{"compound": "Mn4Co8SnPb3", "space_group": "#221", "system": "+1.6% [001] uniaxial strain", "method": "PBEsol", "average volume per atom [Å3/atom]": 13.4}
{"compound": "GeC", "space_group": "#115", "method": "r2SCAN", "DOS near EF (about ±0.2 eV) [states/eV per atom]": 0.221}
{"compound": "HfSe3", "space_group": "#11", "method": "TASK", "calculated electronic band gap [eV]": 0.82, "experiment": "band gap 1.02 eV"}
{"compound": "eta-Mn3N2", "system": "alternating spin-up and spin-down (110) planes", "method": "HSE06", "largest atomic spin magnetic moment [μ_B]": 3.987, "experiment": "Mn3N2 (I4/mmm): ordered moment 3.4 μB (for Mn, 11 K, neutron powder diffraction)"}
{"compound": "AlH3", "space_group": "#167", "system": "at p = 20 GPa", "method": "LDA", "average volume per atom [Å3/atom]": 5.9, "experiment": "AlH3 (Pnnm) at ambient pressure: volume 9.52 Å³/atom (293 K, diffraction)"}
{"compound": "InAl5AsSb5", "space_group": "#156", "method": "TPSS", "remark": "doubtful: it includes the strain energy of another functional's geometry", "ΔHf [eV atom⁻¹]": -0.14}
{"compound": "CaSc2Ni", "space_group": "#123", "method": "AM05", "remark": "doubtful: it includes the strain energy of another functional's geometry", "ΔHf [eV atom⁻¹]": -0.09}
{"compound": "rutile GeO2", "space_group": "#136", "method": "LDA", "calculated Eg (direct) [eV]": 1.580, "experiment": "band gap 4.68 eV (rutile, 10 K, optical absorption)"}
{"compound": "Ag6Pd", "space_group": "#148", "method": "r2SCAN+rVV10", "average volume per atom [Å3/atom]": 16.5}
{"compound": "C7H7Cl2CuN7", "space_group": "P-1", "method": "r2SCAN", "net spin moment [μ_B/atom]": 0.04}
{"compound": "Cs2BaZn2Te4", "space_group": "#12", "method": "PBEsol", "ΔHf [eV atom⁻¹]": -0.95}
{"compound": "YNiAu4", "space_group": "#216", "system": "fixed YPdAu4 cell", "method": "r2SCAN-L", "DOS near EF (about ±0.2 eV) [states/eV per atom]": 0.719}